DFT results

1. matlockite-type lanthanum oxychloride, (1 0 0) face, 4.1 Å thick film: HSE06@PBE calculated band gap 6.9 eV
2. trigonal ordered In₀.₅Ga₀.₅As (P3m1): DFT-r2SCAN calculated band gap 0.0 eV; vs observed: In0.5Ga0.5As (alloy, F-43m): band gap 0.72 eV (polycrystal, 300 K, direct, n = 5e16 to 2.5e18 cm-3, photoconductivity)
3. sodium sulphate-V, (0 0 1) face, 12.3 Å thick film: DFT-PBEsol calculated band gap 4.9 eV
4. trigonal ordered InSe₀.₅S₀.₅ (P3m1), sheet, 2-layer slab: GLLB-SC calculated band gap 2.1 eV
5. ferroelectric LiNbO3 (R3c), (11-20) surface, 10.4 Å film: DFT-PBE calculated band gap 3.1 eV; vs observed: bulk LiNbO3 (R3c): band gap 3.97 eV (optical absorption edge)
6. gallium nitride (GaN), (101̄0) face, 11.2 Å thick film: HSE06@PBE calculated band gap 2.6 eV; vs observed: bulk GaN (2H, P63mc): band gap 3.44 eV (direct)
7. trigonal GeC₅ (P3m1), (112̄0) face, 6.9 Å thick film: HSE03 calculated band gap 0.0 eV
8. orthorhombic ordered Si₀.₅Ge₀.₅ (Pmma): AM05 calculated band gap 0.3 eV; vs observed: Si0.5Ge0.5 (alloy, amorphous): optical gap 1.43 eV (film, hydrogenated a-Si,Ge:H, about 50 at.% Ge, magnetron sputtered, Tauc plot)
9. tetragonal Na₃AsSe₄ (P4̄2₁c): revTPSS calculated band gap 0.6 eV
10. Sn8Se5S3 (Cm): DFT-HSE06 calculated band gap 1.1 eV
11. orthorhombic TiIrSi₂ (Pmn2₁), (1 0 0) face, 5.9 Å thick film: PW91 calculated band gap 0.0 eV
12. tetragonal sodium thioarsenate (Na₃AsS₄) (P4̄2₁c), (0 0 1) face, 18.0 Å thick film: rev-vdW-DF2 calculated band gap 1.6 eV